Computed values

Crystal & Space group & System & Method & E$_f$ [eV per atom] & expt. \\
\hline
Au$_7$Pd$_4$Y & P$\bar{1}$ & - & r2SCAN & -0.34 & - \\
O$_{22}$Sn$_5$W$_8$ & P6$_3$/m & - & r2SCAN & -1.97 & - \\
InLa$_2$Rh$_2$ & C2/c & - & r2SCAN & -0.79 & - \\
Ca5Co3Si4O16 & P-1 & - & r2SCAN & -2.82 & - \\
HfTa2C3 & P-3m1 & - & r2SCAN & -0.85 & - \\
Pd2AgBi & Fm-3m & - & r2SCAN & -0.19 & - \\
VCr2AlB4 & Pmmm & no spin & r2SCAN & -0.55 & - \\
GeTeZr$_2$ & P6$_3$/mmc & - & PBEsol & -0.96 & - \\
Ti9SnO20 & C2/m & - & HSE06 & -3.02 & - \\
indium gallium zinc oxide & P2$_1$/m & - & HSE06 & -1.73 & - \\
ordered Ba$_{0.5}$Ca$_{0.5}$TiO$_3$ & Pmm2, #25 & - & r2SCAN & -3.40 & - \\
leiteite (zinc metaarsenite) & - & - & r2SCAN+rVV10 & -1.44 & - \\
K$_2$Mg$_3$P$_4$Si & C222 & - & HSE06 & -0.63 & - \\
B2 CoTi & Pm$\bar{3}$m & nonmagnetic calculation & r2SCAN & -0.25 & CoTi (Pm-3m): formation enthalpy -82.6 kJ/mol (298 K, direct synthesis calorimetry) \\
Cu$_2$MgS$_4$Si & I$\bar{4}$2m & - & r2SCAN+rVV10 & -0.85 & - \\
BiLa$_4$Te$_3$ & I4/mmm & - & r2SCAN & -1.72 & - \\
CdHf$_2$Pt$_9$ & P4/mmm & - & r2SCAN & -0.88 & - \\
BrHf & R$\bar{3}$m & - & r2SCAN+D4 & -1.11 & - \\
Ga$_3$MnRu$_4$ & I4/mmm & - & r2SCAN & -0.34 & - \\
Si$_2$ThW & Pnma & - & LDA & -0.51 & - \\
BiO$_{32}$V$_8$Y$_7$ & I$\bar{4}$ & - & r2SCANh & -3.14 & - \\
Co8Pt & Cmcm & - & r2SCAN+rVV10 & -0.02 & - \\
cadmium diarsenide & P4$_1$2$_1$2 & - & HSE06 & -0.14 & CdAs2 (I4122): formation enthalpy -17.6 kJ/mol (298.15 K) \\
AsLaTe & Pnma & - & r2SCANh & -1.56 & - \\